Computed values

compound & symmetry & case & functional & remark & result & experimental value \\
\hline
LaCN2I & P21/m & - & DFT-HSE06 & - & calculated VBM–CBM gap 3.17 eV & - \\
Cs2HgGeSe4 & I-4 & - & DFT-r2SCAN & without LO-TO splitting & maximum zone-center phonon frequency (no LO-TO splitting) 261 cm^-1 & - \\
VAu & P21/m & - & DFT-PBEsol & - & E_f -0.02 eV per atom & - \\
tin selenide (SnSe) & P3m1 & - & rVV10 & doubtful: it relaxed to a cell whose proportions differ from the given one's by over 8%; without LO-TO splitting & maximum zone-center phonon frequency (no LO-TO splitting) 164 cm^-1 & - \\
tetragonal strontium disilicide & - & - & DFT-HSE06 & - & calculated VBM–CBM gap 0.00 eV & SrSi2 (P4132): band gap 0.04 eV (infrared optical conductivity) \\
TaRuCu2 & I4/mmm & - & PET-MAD-S 1.6 (machine-learned potential) & - & softest optical mode frequency at q = 0 (negative if unstable) 132.6 cm^-1 & - \\
SnPtS2Se2 & P-3m1 & -1% biaxial strain in the (0001) plane & r2SCAN+rVV10 & - & average volume per atom 22.5 Å3/atom & - \\
Si4GeSn3 & R3m & +2% biaxial strain in the (0001) plane, other dimensions held & DFT-PBEsol & doubtful & strain energy E_s 8.428 meV per atom & - \\
Cr3N & P6322 & -4.5% (0001) biaxial strain & GAM & - & average volume per atom 9.7 Å3/atom & - \\
BaCoSiO6 & P312 & - & LAK & not the ground state & calculated VBM–CBM gap 0.00 eV & - \\
L21 MnFe2Ga & Fm-3m & - & OFR2 & not the ground state & calculated VBM–CBM gap 0.00 eV & - \\
TaAu & Cmcm & lattice fixed to that of TaPt & DFT-r2SCAN & without LO-TO splitting & maximum zone-center phonon frequency (no LO-TO splitting) 200 cm^-1 & - \\
LaAuSb & P3m1 & - & BEEF-vdW & - & E_f -0.88 eV per atom & - \\
Zr2CN & I41/amd & - & DFT-HSE06 & - & average volume per atom 12.4 Å3/atom & - \\
iridium monosilicide (IrSi) & P4/nmm & - & MS1 & - & E_f -0.31 eV per atom & IrSi (Pnma): formation enthalpy -134 kJ/mol (298 K) \\
HfNbCS & P-6m2 & - & DFT-r2SCAN & - & DOS within ~0.2 eV of E_F 0.324 states/eV per atom & - \\